{"formula": "C3 Si2", "sg": "R3m", "xc": "DFT (PBEsol)", "calculated smallest direct gap [eV]": 1.683}
{"formula": "Mg4GeSiO8", "sg": "F-43m", "case": "on the lattice of Mg4SnSiO8", "xc": "PBE0", "calculated smallest direct gap [eV]": 5.994}
{"formula": "RbCdBr3", "sg": "P63mc", "xc": "WC", "calculated smallest direct gap [eV]": 2.685}
{"formula": "Ge3 Si2 Sn1", "sg": "Imm2", "case": "-1% strain applied along the [001] axis", "xc": "HSE06@PBE", "calculated smallest direct gap [eV]": 1.158}
{"formula": "InScO3", "sg": "P2/m", "xc": "DFT (PBEsol)", "calculated smallest direct gap [eV]": 1.319}
{"formula": "ordered Sn0.5Si0.5O2", "sg": "Pc", "case": "+4.5% equibiaxial strain in (001)", "xc": "DFT (PBEsol)", "calculated smallest direct gap [eV]": 3.229}
{"formula": "AgSbTi2O6", "sg": "R3", "case": "-1.5% biaxial strain in the (0001) plane", "xc": "DFT (r2SCAN)", "calculated smallest direct gap [eV]": 2.903}
{"formula": "ordered Ge0.25Si0.75", "sg": "P-6m2", "case": "+1.5% equibiaxial strain in (11-20)", "xc": "hybrid DFT (HSE06)", "calculated smallest direct gap [eV]": 1.324}
{"formula": "ordered Ge0.5Si0.5O2", "sg": "C2", "case": "uniaxially strained by -1.5% along [001], zero transverse strain", "xc": "DFT (PBEsol)", "calculated smallest direct gap [eV]": 4.175}
{"formula": "Au1 Cs1", "sg": "Pm-3m", "case": "uniaxially strained by -2.25% along [111], zero transverse strain", "xc": "optB88-vdW", "calculated smallest direct gap [eV]": 1.544}
{"formula": "ordered GaTe0.25Se0.5S0.25", "sg": "Cm", "xc": "DFT (PBE)", "calculated smallest direct gap [eV]": 0.918}
{"formula": "Be1 O4 Te1", "sg": "I-4", "xc": "DFT (LDA)", "calculated smallest direct gap [eV]": 3.144}
{"formula": "O6 Pb2 Sn1 Ti1", "sg": "R3m", "case": "-1% equibiaxial strain in (0001)", "xc": "GLLB-SC", "calculated smallest direct gap [eV]": 4.292}
{"formula": "ordered Hf0.5Ti0.5O2", "sg": "Pmmn", "case": "at a pressure of 4 GPa", "xc": "DFT (PBEsol)", "calculated smallest direct gap [eV]": 2.258}
{"formula": "Ag7 Li1 O4", "sg": "C2/m", "case": "+1.5% equibiaxial strain in (100)", "xc": "DFT (PBEsol)", "calculated smallest direct gap [eV]": 0.390}
{"formula": "Cs2AgBiCl6 double perovskite", "xc": "PBE0", "calculated smallest direct gap [eV]": 4.747}
{"formula": "thortveitite-type Ca2As2O7", "xc": "PBE0", "calculated smallest direct gap [eV]": 6.134}
{"formula": "Y2Sc2AlN5", "sg": "Cm", "case": "-3.6% uniaxial strain along [100]", "xc": "vdW-DF-cx", "calculated smallest direct gap [eV]": 0.896}
{"formula": "Cd5S2Se2Te", "sg": "I-4m2", "xc": "DFT (r2SCAN)", "calculated smallest direct gap [eV]": 0.923}
{"formula": "Ge1 O6 Si2", "sg": "C2", "case": "-2.4% strain applied along the [001] axis", "xc": "DFT (PBEsol)", "calculated smallest direct gap [eV]": 4.720}
{"formula": "ordered Mg0.25Zn0.75Te", "sg": "Pmm2", "lab value": "Mg0.25Zn0.75Te (alloy, F-43m): band gap 2.4 eV (UV-vis-NIR transmittance)", "xc": "LAK", "calculated smallest direct gap [eV]": 1.987}
{"formula": "ordered In0.5Ga0.5Se0.5Te0.5", "case": "2D sheet", "xc": "DFT (PBEsol)", "calculated smallest direct gap [eV]": 0.383}
{"formula": "NaO3Cl", "sg": "P21/m", "xc": "DFT (PBE)", "calculated smallest direct gap [eV]": 5.176}
{"formula": "Mo1 S1 Se1", "case": "2D sheet", "xc": "DFT (LDA)", "calculated smallest direct gap [eV]": 1.571}